Calculated properties

magnesium zinc oxide (Mg2ZnO3) (I4/mmm), (001)-plane biaxial strain: +0.8%; DFT (PBEsol); theoretical VBM–CBM gap: 2.33 eV
1T-titanium(IV) selenide, (0001)-plane biaxial strain: -1%; DFT-LDA; theoretical VBM–CBM gap: 0.00 eV [measured: unstrained TiSe2 (1T, normal state (1x1x1), P-3m1): band gap 0.08 eV (300 K, ARPES)]
zinc cadmium telluride (ZnCdTe2) (R3m); HSE06@PBE; theoretical VBM–CBM gap: 1.36 eV
cubic O3SrV, ferromagnetic configuration; DFT (PBE); theoretical VBM–CBM gap: 0.00 eV
PbSb2O6-type calcium metaantimonate (P-31m); HSE06 hybrid DFT; theoretical VBM–CBM gap: 4.61 eV [measured: band gap 5.0 eV (powder, optical)]
Cd2PI (R3m), +1.5% biaxial strain in the (0001) plane; PBE+D3(BJ); theoretical VBM–CBM gap: 0.24 eV
In2NP (P-4m2); DFT (PBE); theoretical VBM–CBM gap: 0.00 eV
SSe7W4, 2D form; r2SCAN meta-GGA; theoretical VBM–CBM gap: 1.67 eV
NaCl-type cadmium monosulfide; PBE0@PBE; theoretical VBM–CBM gap: 1.81 eV [measured: CdS (hexagonal, P63mc): band gap 2.53 eV]
C (Fd-3m); PBE0; theoretical VBM–CBM gap: 6.50 eV [measured: band gap 5.48 eV (diamond, 298 K)]
zinc metasilicate (Ibam); vdW-DF-C09; theoretical VBM–CBM gap: 3.41 eV
In2Ga2Se3Te (P3m1); HSE06 hybrid DFT; theoretical VBM–CBM gap: 0.79 eV
intermetallic NbMo (Cmmm), at p = 8 GPa; DFT (PBEsol); theoretical VBM–CBM gap: 0.00 eV
C2SiSn (P-4m2), (110)-plane biaxial strain: +1.5%; HSE06@PBE; theoretical VBM–CBM gap: 1.68 eV
Co4GeSi3 (R3); revPBE; theoretical VBM–CBM gap: 0.00 eV
B5InN6 (R32); PBE+D3(BJ); theoretical VBM–CBM gap: 3.13 eV
Cl8CuSbSn2 (P4mm); HSE06 hybrid DFT; theoretical VBM–CBM gap: 1.27 eV
intermetallic MnCo7 (P4/mmm); r2SCAN meta-GGA; theoretical VBM–CBM gap: 0.00 eV
gallium scandium aluminum oxide (Ga2ScAlO6) (R-3); HSE03; theoretical VBM–CBM gap: 5.29 eV
intermetallic NiAg (R-3m), (11-20)-plane biaxial strain: +2%; DFT (PBE); theoretical VBM–CBM gap: 0.00 eV
tin cadmium selenide (SnCdSe2), 2D form, uniaxial strain εxx = +0.75%, x ∥ shortest lattice vector; WC; theoretical VBM–CBM gap: 1.33 eV
MgCd2ZnS4 (P3m1), P3m1 order with 40% unlike pairs; HSE06@PBE; theoretical VBM–CBM gap: 2.65 eV
rock-salt lithium hydride, uniaxial strain ε = -3% along [110]; GW (G0W0 from PBE); theoretical VBM–CBM gap: 4.58 eV
rubidium potassium manganese fluoride (RbKMnF4) (I4mm), (100)-plane biaxial strain: +3%; DFT-LDA; theoretical VBM–CBM gap: 1.23 eV
Si5Ge7 (Cm); DFT (PBEsol); theoretical VBM–CBM gap: 0.15 eV
YTaP2Cl2 (P-6m2); DFT-LDA; theoretical VBM–CBM gap: 0.00 eV
AlB2-type zirconium boride; optB88-vdW; theoretical VBM–CBM gap: 0.00 eV
BST 50/50 (Pm), uniaxial strain ε = +1.5% along [100]; HSE06 hybrid DFT; theoretical VBM–CBM gap: 3.50 eV [measured: Ba0.5Sr0.5TiO3 (alloy, Pm-3m): optical gap 3.05 eV (film, spin-coated at 5500 rpm on Si(100), annealed 850 C, reflectance Tauc plot)]
Ruddlesden-Popper distrontium stannate (I4/mmm), (001)-plane biaxial strain: +1.5%; DFT (PBE); theoretical VBM–CBM gap: 2.41 eV [measured: unstrained Sr2SnO4 (Cmce): optical gap 4.6 eV (roughly, at an unstated temperature, by optical absorption)]
Cd5HgS5Se (P3m1), at p = 0.5 GPa; DFT (PBE); theoretical VBM–CBM gap: 0.41 eV
tin tungsten oxide (SnWO5) (Pm); GW (G0W0 from PBE); theoretical VBM–CBM gap: 1.82 eV
Sc5Al3N8 (P-6m2), P-6m2 order with 75% unlike pairs; PBE0; theoretical VBM–CBM gap: 3.21 eV